DFT results

At the HSE06@PBE level, YAl3O6 [R3] shows a theoretical direct gap Eg,dir of 6.935 eV.
Experimentally, ZrN (Fm-3m) has a formation enthalpy of -87 kcal/mol (298 K). According to r²SCAN+rVV10, rock-salt zirconium nitride [Fm-3m] has a formation energy of -2.07 eV atom⁻¹.
In experiments on GaAs (F-43m), the volume is 22.59 Å³/atom (diffraction). According to DFT (PBEsol), wurtzite GaAs [P63mc] has a volume per atom of 22.7 Å3/atom.
According to DFT (PBE), monoclinic ReTiNb2 [P2/m] ((001) plane strained biaxially by +2.4%) has an average DOS within approximately ±0.2 eV of the Fermi level of 0.998 states/eV per atom, a strain energy per atom of 16.43 meV atom⁻¹ and an average in-plane stress (tensile positive) of 6.526 GPa.
At the DFT (LDA) level, monoclinic PbGeO2 [Cm] (remark: doubtful: it includes the strain energy of another functional's geometry) shows a formation energy of -1.22 eV atom⁻¹.
According to MACE-MPA-0 (machine-learned potential), tetragonal Sn2Ba3 [P43212] (uniaxial [001] strain of -1.5%) has a strain energy per atom of 1.147 meV atom⁻¹ and a σ_uniaxial (tensile > 0) of -0.621 GPa.
At the PBE+D3 level, a sheet of As2Br2ClI3 shows a formation energy of -0.51 eV atom⁻¹.
According to DFT (PBE), monoclinic W3NbSi8 [C2/m] has a volume per atom of 13.9 Å3/atom.
According to DFT (PBE), Sn2Al [I4/mmm] (remark: doubtful) has a ⟨vF⟩ of 10.48 10⁵ m/s.
According to SevenNet-l3i5 (machine-learned potential), hexagonal WHfN2 [P-6] has a wavenumber of the lowest-lying optical phonon at the Brillouin zone centre (negative if imaginary) of 90.86 cm⁻¹.
According to MACE-MPA-0 (machine-learned potential), orthorhombic OsSr2O2S2 [Imm2] (remark: without LO-TO splitting) has a highest-frequency Γ mode without LO–TO splitting of 601 cm⁻¹.
At the SevenNet-0 (machine-learned potential) level, Zr4HfC2N3 [I4/mmm] shows a volume per atom of 12.5 Å3/atom.